First-principles data

| Formula | Space group | Theory | Result | experiment |
|---|---|---|---|---|
| lithium indium nitride (Li9In2N5) | P-1 | DFT-HSE06 | computed minimum vertical gap between the valence and conduction bands 2.29 eV | - |
| BaMg4STe4 | P213 | DFT-HSE06 | computed minimum vertical gap between the valence and conduction bands 3.25 eV | - |
| hexagonal TeZn | P63mc | DFT-HSE06 | computed minimum vertical gap between the valence and conduction bands 2.33 eV; computed fundamental gap including spin–orbit effects 2.02 eV | TeZn (P63mc): band gap 2.3 eV (nanostructure, micro-photoluminescence of single nanowires at room temperature) |
| Na7Ca3Mo6O25 | P-6 | r2SCAN+U | computed minimum vertical gap between the valence and conduction bands 2.09 eV | - |